DFT results

* MgBe<sub>2</sub>As<sub>2</sub> in P-3m1: DFT (LDA) calculated VBM–CBM gap 0.3 eV
* SrCdIn in Imm2: HSE12s calculated VBM–CBM gap 0.0 eV
* CaCu<sub>4</sub>Sn in F-43m: DFT (LDA) calculated VBM–CBM gap 0.0 eV
* AgBr in F-43m: hybrid DFT (HSE06) calculated VBM–CBM gap 2.5 eV; vs observed: AgBr (Fm-3m): band gap 2.6 eV (optical excitation energy)
* Li<sub>4</sub>OBr<sub>2</sub> in I4/mmm, [110] axis strained by +2.25%, remaining dimensions unchanged: hybrid DFT (HSE06) calculated VBM–CBM gap 5.9 eV
* wurtzite MgTe: hybrid DFT (HSE06) calculated VBM–CBM gap 3.3 eV; vs observed: band gap 3.49 eV (β, wurtzite, direct)
* AlTe in R-3m, -1.5% equibiaxial strain in (0001): GW (G0W0 from PBEsol) calculated VBM–CBM gap 1.7 eV
* Ga6P3AsSb2 in P3m1: r2SCAN0 calculated VBM–CBM gap 1.2 eV
* Pr2Ti2O5S2 in I4/mmm: hybrid DFT (HSE06) (remark: doubtful) calculated VBM–CBM gap 1.6 eV
* HfNiBi in F-43m, +3% equibiaxial strain in (110): DFT-PBEsol calculated VBM–CBM gap 0.0 eV
* ScPtCd in I4mm: hybrid DFT (HSE06) calculated VBM–CBM gap 0.0 eV
* Li6Br2I3Cl in P1: evGW0@r2SCAN calculated VBM–CBM gap 6.9 eV
* ScPt<sub>2</sub>Pb in Fm-3m, using the ScCo<sub>2</sub>Pb cell parameters: hybrid DFT (HSE06) calculated VBM–CBM gap 0.0 eV
* Ca<sub>2</sub>AsF in Pmmn, using the Ca<sub>2</sub>PF cell parameters: DD-PBE0 calculated VBM–CBM gap 1.9 eV
* KNaZn2As2 in P-3m1, on the lattice of KNaZn2P2: DD-PBE0 calculated VBM–CBM gap 1.3 eV
* Mg<sub>2</sub>Pb<sub>4</sub>S<sub>3</sub>Se<sub>3</sub> in Cm: GW (G0W0 from r2SCAN) calculated VBM–CBM gap 1.1 eV
* Cd<sub>5</sub>HgSe<sub>4</sub>Te<sub>2</sub> in P3m1: hybrid DFT (HSE06) calculated VBM–CBM gap 0.6 eV
* RbKAu2Se2 in P-3m1: hybrid DFT (HSE06) calculated VBM–CBM gap 0.0 eV
* MoTa<sub>2</sub>W<sub>3</sub> in P-3m1: DFT (LDA) calculated VBM–CBM gap 0.0 eV
* Ti<sub>2</sub>MoPd in Fm-3m: MS2 calculated VBM–CBM gap 0.0 eV
* Fr<sub>2</sub>PbCl<sub>4</sub> in I4/mmm: DFT-PBEsol calculated VBM–CBM gap 2.4 eV
* IrCu in Pm-3m: HSE12 calculated VBM–CBM gap 0.0 eV
* AgGaSO5 in C2/c, on the lattice of AgInSO5: hybrid DFT (HSE06) calculated VBM–CBM gap 3.1 eV
* Sn<sub>5</sub>GeSi<sub>3</sub>C<sub>3</sub> in Cm, +1% equibiaxial strain in (010): vdW-DF3-opt1 calculated VBM–CBM gap 0.0 eV
* RbCsMgBrCl<sub>3</sub> in I4mm, +3% equibiaxial strain in (001): hybrid DFT (HSE06) calculated VBM–CBM gap 5.6 eV
* Ru2Co2Ni in P2/m, -3% biaxial strain in the (001) plane, other dimensions held: PBEsol+SOC calculated VBM–CBM gap 0.0 eV
* Cu2Ga2Se3S in C2: hybrid DFT (HSE06) calculated VBM–CBM gap 1.5 eV; vs observed: CuGaS0.5Se1.5 (alloy, I-42d): optical gap 1.67 eV (absorption)
* AgLaYAl in F-43m: LAK calculated VBM–CBM gap 0.0 eV
* Li<sub>2</sub>InAlSe<sub>4</sub> in I-4: HISS calculated VBM–CBM gap 3.7 eV
* Rb<sub>2</sub>ZrCl<sub>6</sub> in R-3: HSE06+D3 calculated VBM–CBM gap 5.0 eV
* Hg<sub>3</sub>ZnS<sub>3</sub>Te in R3m: HISS calculated VBM–CBM gap 1.1 eV
* chalcopyrite MgSiAs<sub>2</sub> in I-42d, +1.6% equibiaxial strain in (100): hybrid DFT (HSE06) calculated VBM–CBM gap 1.9 eV; vs observed: unstrained MgSiAs2 (I-42d): optical gap 1.83 eV (at an unstated temperature)